Simulation summary

Compound & Symmetry & Case & Theory & Remark & Result & experiment \\
\hline
Ti$_2$Nb$_4$CN$_5$ & P3m1 & - & PBEsol & - & V/N 10.4 Å3/atom & - \\
CaIrN & P4$_2$/mmc & - & HISS & doubtful: it relaxed to a cell whose proportions differ from the given one's by over 8%; without LO-TO splitting & highest optical phonon frequency at Γ 929 cm^-1 & - \\
GaSiO$_3$ & P-31m & +1.5% shear strain between [0001] and [11-20] & r2SCAN & - & total energy per atom referenced to zero strain 0.354 meV atom⁻¹; shear stress component 0.663 GPa & - \\
Zr$_4$Ta$_4$SiGe$_3$ & Amm2 & - & LDA & doubtful: it includes the strain energy of another functional's geometry & E$_f$ -0.71 eV atom⁻¹ & - \\
HfZr2N & Immm & - & HSE06 & - & E$_f$ -0.99 eV atom⁻¹ & - \\
ZrPdSn & F-43m & - & PBEsol & - & V/N 20.9 Å3/atom & volume = 21.05 Å³/atom (diffraction) \\
ScGeSbTe$_4$ & R3m & +3% biaxial strain in the (0001) plane & r2SCAN+rVV10 & - & a 4.298 Å; unit-cell edge length c 40.67 Å; mass per unit volume 5.741 g cm⁻³; mean nearest-neighbour distance 2.925 Å; shortest Ge–neighbor distance in the first coordination shell 2.845 Å; maximum distance from Ge to its first-shell neighbors 2.845 Å & - \\
In$_2$GaTeSe$_2$ & P3m1 & -0.8% uniaxial strain along [11-20] & r2SCAN+D3(BJ) & - & V/N 29.7 Å3/atom & - \\
KCdClBr$_2$ & P2$_1$/m & - & PBEsol & doubtful & m$_h$* (harmonic average over directions) 3.284 m_0 & - \\
AlB$_2$N$_3$ & Cm & +1% biaxial strain in the (001) plane & r2SCAN+rVV10 & - & maximum distance from B to its first-shell neighbors 1.493 Å; strain perpendicular to the (001) plane -0.236 % & - \\
tetragonal RbSrH2F & P4/mmm & - & CAM-B3LYP & - & calculated direct band gap 6.811 eV; shear modulus (VRH average) 16.95 GPa; polycrystalline Young's modulus (Hill) 41.83 GPa; stiffness matrix element C11 47.53 GPa; stiffness matrix element C12 6.10 GPa; stiffness matrix element C13 11.62 GPa & - \\
layered antiperovskite Li$_7$O$_2$Br$_3$ & - & - & r2SCAN & - & minimum optical phonon frequency ω$_{min}$ at the Γ point (imaginary modes negative) 76.12 cm^-1; ε$_∞$ (isotropic average) 3.273; direction-averaged n(0) 1.809; birefringence Δn (n$_e$ − n$_o$) 0.000 & - \\
Lu2Si2O7 & C2/m & - & r2SCAN+D3(BJ)-ATM & - & E$_f$ -3.52 eV atom⁻¹ & - \\
cubic gallium nitride & - & -1% biaxial strain in the (110) plane & rMS-RPBEl & - & total energy per atom referenced to zero strain 3.101 meV atom⁻¹; mean in-plane normal stress in the tension-positive convention -3.974 GPa & - \\
Pb$_2$Cd$_2$Se$_3$Te & Pm & - & PBEsol & - & E$_f$ -0.36 eV atom⁻¹ & - \\
Ba$_3$Zn$_2$As$_4$ & C2/m & - & PBEsol & - & V/N 27.0 Å3/atom & volume = 28.08 Å³/atom (296 K, diffraction) \\
InB$_4$NSb$_4$ & R3m & - & HSE06 & - & calculated bandgap energy 0.00 eV & - \\
Ba$_2$SbBr & R-3m & - & r2SCAN & - & V/N 42.7 Å3/atom & - \\
MoPt$_2$ & Immm & - & optB88-vdW & - & V/N 15.5 Å3/atom & volume = 14.77 Å³/atom (diffraction) \\
hcp Hf & P63/mmc & +1% biaxial strain in the (10-10) plane & PET-MAD-S 1.6 (machine-learned potential) & - & total energy per atom referenced to zero strain 2.547 meV atom⁻¹; mean in-plane normal stress in the tension-positive convention 1.821 GPa & - \\
CuZn$_3$Te$_4$ & P-43m & -2% biaxial strain in the (110) plane & PBEsol & - & minimum optical phonon frequency ω$_{min}$ at the Γ point (imaginary modes negative) 51.91 cm^-1 & - \\
CsRbSbF$_5$ & Amm2 & +1.6% biaxial strain in the (100) plane & r2SCAN & - & total energy per atom referenced to zero strain 0.854 meV atom⁻¹; mean in-plane normal stress in the tension-positive convention 0.409 GPa & - \\
Zn2Sn2Se3Te & Cm & - & GW (G₀W₀@r2SCAN) & - & calculated bandgap energy 0.61 eV & - \\
YCoSi & P4/nmm & - & PBEsol & - & calculated bandgap energy 0.00 eV & - \\
BN & F-43m & - & RPA@r2SCAN & - & relative total energy (P63/mmc phase taken as zero) -11.95 meV atom⁻¹ & - \\
GaAl$_3$NAs$_3$ & R3m & - & vdW-DF-cx & - & density of states within about 0.2 eV of the Fermi energy 0.070 states/eV per atom & - \\
ZnSnSe & P3m1 & - & HISS & - & calculated bandgap energy 0.00 eV & - \\
2H-tantalum disulfide & - & -3% biaxial strain in the (0001) plane & rev-vdW-DF2 & - & minimum optical phonon frequency ω$_{min}$ at the Γ point (imaginary modes negative) 30.47 cm^-1 & - \\
Sr$_3$SSe$_2$ & P-3m1 & -0.5% uniaxial strain along [1-100] & LAK & - & calculated bandgap energy 2.87 eV & - \\
Ga$_4$PAsSb$_2$ & P-4m2 & - & PBEsol & - & shear modulus (VRH average) 35.09 GPa; polycrystalline Young's modulus (Hill) 88.17 GPa; stiffness matrix element C11 111.3 GPa; stiffness matrix element C12 26.97 GPa; stiffness matrix element C13 43.08 GPa; stiffness matrix element C33 93.52 GPa & - \\
MgCd$_3$S$_4$ & P-43m & -2.4% biaxial strain in the (001) plane & MS2 & - & V/N 24.3 Å3/atom & - \\
In$_2$GaAlAs$_4$ & P3m1 & - & PBEsol & - & minimum optical phonon frequency ω$_{min}$ at the Γ point (imaginary modes negative) 34.99 cm^-1; κ$_l$,avg (300 K) 13.70 W/m-K; phonon thermal conductivity perpendicular to the c-axis at room temperature 15.52 W/m-K; c-axis κ$_{lat}$ at room temperature 10.06 W/m-K; average lattice thermal conductivity of the isotopically pure crystal at room temperature 13.77 W/m-K & - \\